Rh2 Sn1 U1 in Pnma by r²SCAN -> magnetic moment 0.00 μ_B/atom
SnWO4 (tin tungstate) in Pnna by the study of doping limits (r²SCAN, against HSE06's band edges) -> depth of the n-type pinning level below the bottom of the conduction band 0.42 eV, p-type Fermi-level pinning energy above the valence-band maximum 0.83 eV, lower of the two doping limits, each measured into the gap from its band edge 0.42 eV
Ag24 P7 Tc1 Te32 in P1 by r²SCAN+rVV10 (remark: the magnetic order is undecided) -> magnetic moment 0.03 μ_B/atom
C7 V8 in P4332, dilute As impurity by LDA -> enthalpy of solution of As substituting for C 3.76 eV, ΔH_sol(As on C site) at saturation 3.92 eV, misfit volume of substitutional arsenic on the carbon sublattice 12.7 Å³
ZnSc11W12O48 in P1 by r²SCANh (remark: the magnetic order is undecided) -> magnetic moment 0.01 μ_B/atom
Sc3HfN4 in Cmmm, interstitial Br by r²SCAN (remark: with the framework broken) -> binding energy for single-Br insertion -9.06 eV
Ag3 Pt2 in R-3m by r²SCAN -> average volume per atom 16.2 Å^3/atom
O19 Rb8 Ta6 in R-3 by r²SCAN -> average volume per atom 21.5 Å^3/atom
(111)-oriented Ba2 Bi1 O6 Ta1 surface in C2/m by r²SCAN+rVV10 -> surface energy σ 0.75 J/m^2
scheelite-type praseodymium arsenate by r²SCAN -> D_calc 5.97 g/cm³, energy relative to the most stable decomposition products -231 meV/atom
LuAsO4 in I41/amd by r²SCAN -> D_calc 6.91 g/cm³, energy relative to the most stable decomposition products -207 meV/atom, atomisation energy per atom 5.67 eV/atom
Ga1 La12 O48 Y11 in Cm by r²SCAN -> bulk modulus B0 135 GPa
CoSb3C8N8H20F24 in P1 by HSE -> theoretical bandgap 2.63 eV
HfTa2 in I4/mmm by r²SCAN -> formation energy from the elements 0.10 eV/atom
calcium metagermanate perovskite in Pnma by r²SCAN+U -> average volume per atom 10.4 Å^3/atom; vs measured: volume = 10.32 Å³/atom (diffraction)
olivine-type calcium orthogermanate, start: r²SCAN by G₀W₀@r²SCAN -> lowest direct QP gap from one-shot GW starting from r2SCAN 6.64 eV, minimum direct gap minus fundamental gap from G0W0 on top of r2SCAN 0.15 eV
(100)-oriented Mo1 P1 Rh1 surface in Pnma by r²SCAN -> surface energy σ 2.25 J/m^2
O22 Sn5 W8 in P63/m by r²SCAN+U -> theoretical bandgap 1.79 eV
chalcopyrite magnesium germanium arsenide by py-sc-fermi, on r²SCAN's energies with HSE06's band edges -> log₁₀ ND (dissolved donors, cm⁻³) 15.7
Al2 Mg1 Zr1 in P4/mmm by r²SCAN -> average volume per atom 18.3 Å^3/atom
Ba1 O7 P2 Pd1 in Pnma by r²SCAN -> magnetic moment 0.00 μ_B/atom
BaSi(PO4)2 in C2/m by r²SCAN+rVV10 -> G-modulus 64 GPa, Young's modulus of elasticity 156 GPa
W2N3 (ditungsten trinitride) in Cm, (11-2) face by r²SCAN+rVV10 -> surface energy σ 2.65 J/m^2
In1 La5 Se4 in I4/m by r²SCAN+rVV10 -> specific surface energy of the easiest face in its most favourable termination 0.73 J/m^2, WF of the most easily formed facet in its most stable termination 2.88 eV